## trigonal ordered Si0.5Ge0.5 (No. 156), uniaxial [0001] strain of -1%
PW91 results
calculated energy band gap: 0.5 eV
measured: Si0.5Ge0.5 (alloy, amorphous): optical gap = 1.45 eV (film, hydrogenated a-Si,Ge:H, about 50 at.% Ge, glow discharge, Tauc plot)

## 2H-PbI2 (P-3m1)
GW (G0W0@LDA) results
calculated energy band gap: 3.1 eV
measured: band gap = 2.4 eV

## hawleyite (CdS)
GGA-PBEsol results
calculated energy band gap: 1.0 eV
measured: band gap = 2.5 eV (β, zincblende)

## rhombohedral BaSnF4 (No. 166), fixed SrSnF4 cell
GGA-PBEsol results
calculated energy band gap: 3.3 eV

## rhombohedral CuAgBr2 (No. 160)
GLLB-SC results
calculated energy band gap: 2.0 eV

## WMoSTe3 (P3m1), +1% uniaxial strain along [11-20]
rev-vdW-DF2 results
calculated energy band gap: 0.4 eV

## monoclinic ordered GeS0.25Se0.75 (No. 6), uniaxial [100] strain of +2%
GW (G0W0@PBE) results
calculated energy band gap: 1.2 eV
measured: GeS0.25Se0.75 (alloy, Pnma): band gap = 1.27 eV (nanostructure, diffuse reflectance)

## monoclinic Ga6P4SbAs (No. 8)
HSE06@PBE results
calculated energy band gap: 1.5 eV

## WS2, freestanding sheet, +3% in-plane biaxial strain
LDA (VWN) results
calculated energy band gap: 1.3 eV

## orthorhombic ordered Cs0.5Na0.5Cl (No. 63)
HSE results
calculated energy band gap: 6.0 eV

## PbZrO3 (P4mm), +1.5% biaxial strain in the (001) plane
HSE06@PBE results
calculated energy band gap: 3.2 eV

## brookite TiO2, -1.2% (001) biaxial strain
GFN1-xTB (tight binding) results
calculated energy band gap: 2.1 eV
measured: unstrained TiO2 (brookite, Pbca): band gap = 3.0 eV

## monoclinic ordered Ge0.125Si0.875 (No. 6)
GFN1-xTB (tight binding) results
calculated energy band gap: 0.3 eV

## InSbSe3 (R3m)
HSE results
calculated energy band gap: 0.0 eV
measured: InSbSe3 (α, orthorhombic): band gap = 1.1 eV

## rhombohedral perovskite KNbO3, at p = 4 GPa
GGA-PBE results
calculated energy band gap: 2.0 eV

## trigonal Cd3BeSe3Te (No. 156)
HSE results
calculated energy band gap: 1.8 eV